NiPd (C2/m) / EAM (force field) / K0: 155 GPa
CoNiPt (P3m1) / PET-OMat-S (machine-learned potential) / K0: 208 GPa
bcc Fe / MACE-MPA-0 (machine-learned potential) / K0: 204 GPa; vs experimental value: bulk modulus 173 GPa (α, bcc, single crystal, 298 K, derived from measured single-crystal elastic constants)
cubic CaO3Sn / vdW-DF2 / K0: 126 GPa; vs experimental value: CaO3Sn (Pnma): bulk modulus 163 GPa (high-pressure diffraction)
ordered Ta0.5Nb0.5P (Cm) / DFT-PBEsol / K0: 211 GPa
CdGeLi2O4 (C222_1) / MACE-MPA-0+D3(BJ) (machine-learned potential) / K0: 79 GPa
CN2Ti3 (P-3m1) / SevenNet-0 (machine-learned potential) / K0: 293 GPa
In4PAs3 (Pmm2) / PET-OMAD-S (machine-learned potential) / K0: 56 GPa